First-principles data

ilmenite MgTiO3; r2SCAN meta-GGA (remark: without LO-TO splitting); ω_max(Γ) 717 1/cm [experiment: highest zone-centre phonon = 714 cm⁻¹ (powder, 293 K, Raman spectroscopy)]
CaMg2CdO4 [Cmmm], -3% biaxial strain in the (001) plane; r2SCAN+D3(BJ)-ATM (remark: without LO-TO splitting); ω_max(Γ) 628 1/cm
Zn2MoO5 (zinc molybdenum oxide) [C2], at 6 GPa; DFT (PBEsol) (remark: without LO-TO splitting); ω_max(Γ) 834 1/cm
Ti2N [R-3m]; PET-OMAD-S (machine-learned potential) (remark: without LO-TO splitting); ω_max(Γ) 617 1/cm
InAl4N2P3 [R3m]; DFT-LDA (remark: without LO-TO splitting); ω_max(Γ) 713 1/cm
Ti-Ta-Au compound Ti2TaAu [Ama2]; DFT (PBEsol) (remark: without LO-TO splitting); ω_max(Γ) 341 1/cm
AlNbO4 (aluminum niobium oxide) [Cmmm], on the lattice of TiNbO4; r2SCAN meta-GGA (remark: without LO-TO splitting); ω_max(Γ) 748 1/cm
Ti-Ru-Al compound TiRuAl4 [Cmmm]; SevenNet-l3i5 (machine-learned potential) (remark: without LO-TO splitting); ω_max(Γ) 400 1/cm
CeFeGe3 [I4mm], +2% uniaxial strain along [001], other dimensions held; DFT (PBEsol) (remark: without LO-TO splitting); ω_max(Γ) 323 1/cm
Mg2STe [R3m], +4.5% shear strain between [1-100] and [0001]; r2SCAN meta-GGA (remark: without LO-TO splitting); ω_max(Γ) 373 1/cm
InAl2PAs2 [I-4m2]; DFT (PBEsol) (remark: without LO-TO splitting); ω_max(Γ) 397 1/cm
CsYBiH (cesium yttrium bismuth hydride) [P3m1]; r2SCAN meta-GGA (remark: without LO-TO splitting); ω_max(Γ) 1260 1/cm